DFT results

InGaAlP3 [Cm], -4.5% uniaxial strain along [010] by r²SCAN => mean atomic volume 21.5 Å3/atom
rhombohedral Cd3ZnSeTe3 [R3m], under 1 GPa by r²SCAN => mean atomic volume 31.3 Å3/atom
cubic Sr2PbHfO6 [Fm-3m] by PBEsol => mean atomic volume 14.4 Å3/atom
monoclinic W4Mo [C2/m], biaxially strained by +1.6% in the (100) plane by PBE => mean atomic volume 16.3 Å3/atom
Ta2V3Si3 [Ibam] by PBE => mean atomic volume 14.3 Å3/atom
MnFeCo2Ni4 [Pmm2], +0.5% biaxial strain in the (010) plane by PET-OMat-S (machine-learned potential) => mean atomic volume 11.2 Å3/atom
RuCo3Si4 [R3], -2% biaxial strain in the (0001) plane by PBE => mean atomic volume 11.3 Å3/atom
trigonal W2SSe3 [P3m1] by rev-vdW-DF2 => mean atomic volume 19.9 Å3/atom
orthorhombic SrFe2ZrO6 [Imm2], biaxially strained by +0.5% in the (001) plane by PBEsol => mean atomic volume 10.8 Å3/atom
sillimanite (Al2SiO5), biaxially strained by +0.8% in the (100) plane by r²SCAN => mean atomic volume 10.4 Å3/atom; vs measured: unstrained Al2SiO5 (Pnma): volume 10.38 Å³/atom (298 K, diffraction)
rock salt lead selenide [Fm-3m], under 4 GPa by GFN1-xTB (tight binding) => mean atomic volume 25.0 Å3/atom; vs measured: PbSe (Fm-3m) at ambient pressure: volume 28.67 Å³/atom (298 K, diffraction)
orthorhombic ZrNbSi2 [Pmmm] by PBEsol => mean atomic volume 16.4 Å3/atom
NaLiAg2Se2 [P4mm] by LDA => mean atomic volume 18.9 Å3/atom
monoclinic CoNiB2 [P21/m], uniaxially strained by -1.6% along [001] by PET-OMAD-S (machine-learned potential) => mean atomic volume 7.7 Å3/atom
trigonal MgSiNSb [P3m1], uniaxially strained by -1% along [0001] by SevenNet-0+D3(BJ) (machine-learned potential) (remark: doubtful: it relaxed to a cell whose proportions differ from the given one's by over 8%) => mean atomic volume 18.6 Å3/atom
TaNb2N3 [I4/mmm] by PBE => mean atomic volume 10.8 Å3/atom
rhombohedral Ag2TaSbO6 [R-3] by PBEsol => mean atomic volume 11.9 Å3/atom
Ga3Al2N5 [Imm2] by PBEsol => mean atomic volume 11.0 Å3/atom
hexagonal mercury sulfide (HgS) [P63mc] by r²SCAN => mean atomic volume 26.2 Å3/atom; vs measured: HgS (F-43m): volume 25.05 Å³/atom (diffraction)
monoclinic CoNi3Si8 [C2/m], uniaxially strained by +1.5% along [010] by GFN1-xTB (tight binding) => mean atomic volume 14.6 Å3/atom
CuSn3O4 [Fmm2] by PBE+D3(BJ) => mean atomic volume 17.0 Å3/atom
monoclinic AgCu2Ge [Pm], uniaxially strained by -4.5% along [010] by r²SCAN => mean atomic volume 14.3 Å3/atom
rhombohedral manganese metagermanate (MnGeO3) [R3c], under 5 GPa by r²SCAN (remark: not the ground state) => mean atomic volume 9.7 Å3/atom; vs measured: MnGeO3 (Pbca) at ambient pressure: volume 12.20 Å³/atom (diffraction)
tetragonal CsGeBrCl2 [P4/mmm] by PBE => mean atomic volume 32.0 Å3/atom
monoclinic Ba2Si3Ge [C2] by SevenNet-0 (machine-learned potential) => mean atomic volume 26.9 Å3/atom
MgZnO2 [R-3m], +1.5% biaxial strain in the (0001) plane by PBEsol => mean atomic volume 9.9 Å3/atom
trigonal InGa2Sb2Bi [P3m1] by PET-OMAD-S (machine-learned potential) => mean atomic volume 31.6 Å3/atom
PtPd2NiSi4 [Pm], +2.25% uniaxial strain along [010] by MACE-MPA-0 (machine-learned potential) => mean atomic volume 14.3 Å3/atom
trigonal TiMoN2 [P3m1] by PET-OMat-S (machine-learned potential) => mean atomic volume 10.0 Å3/atom
orthorhombic CoAg2Cu [Pmm2], under 6 GPa by EAM (force field) => mean atomic volume 14.0 Å3/atom
tetragonal Sr2ZrNbO6 [I4/m], biaxially strained by +2.4% in the (100) plane by PBE => mean atomic volume 14.2 Å3/atom
zinc blende mercury selenide, biaxially strained by -1.2% in the (111) plane by r2SCAN+rVV10 => mean atomic volume 28.9 Å3/atom; vs measured: unstrained HgSe (F-43m): volume 28.15 Å³/atom (diffraction)